First-principles data

Within DFT-PBEsol, LaZn2GaAl in Imm2 is found to have a volume of 19.1 Å³ per atom.
CdK4As2 in R-3m (external pressure of 6 GPa) was studied in LAK, where its volume equals 31.2 Å³ per atom. Experiment gives CdK4As2 (R-3m) at ambient pressure a volume of 38.42 Å³/atom (diffraction).
In3Ga2P4Sb in R3m (+0.8% biaxial strain in the (0001) plane) was studied in PET-OMAD-S (machine-learned potential), where its volume equals 25.1 Å³ per atom.
GaIrS in Pmn2_1 was studied in SOGGA, where its volume equals 15.7 Å³ per atom.